First-principles data

Formula  Space group  System  Functional  Remark  Result  lab value
Sr2HfSnO6  I4/m  -1% uniaxial strain along [110]  DFT-LDA  -  V/N 13 A^3/atom  -
CrVS4 (chromium vanadium sulfide)  P-6m2, #187  +0.75% equibiaxial strain in (0001)  rev-vdW-DF2  -  magnetization M 0.1 μ_B/atom  -
Rh-Cu-Al compound Rh3Cu3Al2  R-3m, #166  -  DFT (PBE)  -  density of electronic states g(E) within roughly 0.2 eV on either side of the Fermi level 0.743 states/eV per atom  -
ordered MgS0.8Te0.2  R3m, #160  -  PET-OMAD-S+D3(BJ) (machine-learned potential)  -  lowest zone-centre optic mode frequency (negative when imaginary) 31.79 cm⁻¹  -
hexagonal BN  -  [11-20] axis strained by +2.4%, remaining dimensions unchanged  B3LYP  -  calculated lowest direct band-gap energy E_dir 5.092 eV  BN (hexagonal layered, P63/mmc): smallest direct gap 6.36 eV (film, 300 K, photocurrent excitation spectroscopy)
Ge2BiSbSe5  R3m, #160  -  optB88-vdW  -  formation energy from the elements -0.3 eV per atom  -
ordered Sn0.75Ge0.25O2  C2/m, #12  -1.5% equibiaxial strain in (001)  DFT (PBEsol)  -  V/N 11 A^3/atom  -
Si2C  P-3m1, #164  -  DFT (PBE)  -  formation energy from the elements 1.0 eV per atom  -
rutile HfO2  P4_2/mnm, #136  -  LAK  -  V/N 13 A^3/atom  HfO2 (P21/c): volume 11.53 Å³/atom (diffraction)
Pb2CdF6  I4/mmm  -  HSE06@PBE  -  calculated lowest direct band-gap energy E_dir 5.672 eV  -
ZnSiN2  P-6m2, #187  -  DFT-LDA  -  density of electronic states g(E) within roughly 0.2 eV on either side of the Fermi level 0.392 states/eV per atom; mean carrier speed at the Fermi energy 3.448 10⁵ m/s  -
ordered In0.75Ga0.25P  R3m, #160  -2.4% equibiaxial strain in (0001)  DFT (PBEsol)  -  directional harmonic mean hole mass ⟨1/mh*⟩⁻¹ 0.152 mₑ; strain energy per atom 13.11 meV per atom; average of the two in-plane principal stresses (tension taken as positive) -3.710 GPa  -
NbWSi4  F222  -  PET-MAD-S 1.6 (machine-learned potential)  -  polycrystalline shear modulus in the Voigt-Reuss-Hill approximation 135.2 GPa; E_Hill 327.3 GPa  -
Co-Ni-Cu compound Co2Ni2Cu  R3m, #160  -  PET-OMat-S (machine-learned potential)  -  formation energy from the elements 0.0 eV per atom  -
AuAlPt2F12 (gold aluminum platinum fluoride)  P-1, #2  -  HSE06 hybrid DFT  -  calculated lowest direct band-gap energy E_dir 2.039 eV  -
ordered GaAl0.5In0.5S3  Cm, #8  -  r2SCAN meta-GGA  -  formation energy from the elements -0.9 eV per atom  -
ordered Mg0.5Zn0.5O  Cm, #8  uniaxially strained by -2% along [100]  DFT (PBEsol)  -  V/N 12 A^3/atom  -
TaNbVN3 (tantalum niobium vanadium nitride)  P3m1, #156  +3.6% equibiaxial strain in (0001), other strain components zero  PW91  doubtful  density of electronic states g(E) within roughly 0.2 eV on either side of the Fermi level 0.160 states/eV per atom  -
VSi5C6  P-4m2, #115  -  DFT (PBE)  -  calculated band gap 0.0 eV  -
In3Al2GaSe6 (indium aluminum gallium selenide)  -  2D sheet  DFT (PBEsol)  -  calculated band gap 1.7 eV  -
BiSbSe2Te  R3m, #160  -  PBE+D3(BJ)  -  V/N 29 A^3/atom  -
CdGePSb  R3m, #160  -  r2SCAN meta-GGA  doubtful: it includes the strain energy of another functional's geometry  formation energy from the elements 0.2 eV per atom  -
WCrGe2Si2  Amm2  +2% biaxial strain in the (100) plane  r2SCAN meta-GGA  -  V/N 14 A^3/atom  -
HfSSe  -  sheet  HSE06 hybrid DFT  -  calculated band gap 1.3 eV  -